compound & symmetry & system & method & remark & result & lab value \\
\hline
rocksalt scandium monosulfide & Fm$\bar{3}$m & at 4 GPa & PBEsol & without LO-TO splitting & highest optical phonon frequency at Γ 348 1/cm & - \\
sodium zinc antimonide (NaZnSb) & P4/nmm & - & PBEsol & - & density of states within about 0.2 eV of the Fermi energy 0.106 states/eV per atom; free-carrier plasma energy averaged over all directions 1.758 eV; basal-plane Drude plasma energy ħω_p 2.120 eV; c-axis Drude plasma frequency 0.525 eV; orientation-averaged ρλ product 85.44 10⁻¹⁶ Ω m²; basal-plane ρλ 61.40 10⁻¹⁶ Ω m² & - \\
AgRu$_3$ & I4/mmm & - & r²SCAN & - & density of states within about 0.2 eV of the Fermi energy 1.252 states/eV per atom; Fermi-surface average of v$_F$ 3.823 10⁵ m/s & - \\
B2 ScCd & Pm-3m & - & PBE & - & density of states within about 0.2 eV of the Fermi energy 1.084 states/eV per atom; Fermi-surface average of v$_F$ 3.216 10⁵ m/s & - \\
barium (Ba) & Im$\bar{3}$m & at 1.5 GPa & revTPSS & - & V/N 53.5 A^3/atom & Ba (Im-3m) at ambient pressure: volume 63.44 Å³/atom (300 K, diffraction) \\
WNbC$_2$ & P$\bar{6}$m2 & - & PBEsol & - & basal-plane ρλ 8.385 10⁻¹⁶ Ω m²; ρλ figure of merit for c-axis transport 21.57 10⁻¹⁶ Ω m² & - \\
TiIrNiAl & P4mm & - & PBEsol & - & volumetric mass density 10.18 g/cc; average distance from each atom to its closest neighbor 2.550 Å; a 2.884 Å; unit-cell parameter c 6.387 Å; average Ir-site bond length (14 nearest neighbors) 2.783 Å & - \\
hafnium nickel tin half-Heusler & - & at 12 GPa & PBEsol & - & lowest zone-center optical phonon frequency (negative if imaginary) 195.6 1/cm; average lattice thermal conductivity at 300 K 26.50 W/m-K; orientation-averaged phonon thermal conductivity at 300 K for isotopically pure material 27.50 W/m-K & HfNiSn (F-43m) at ambient pressure: thermal conductivity 12 W/(m K) (300 K) \\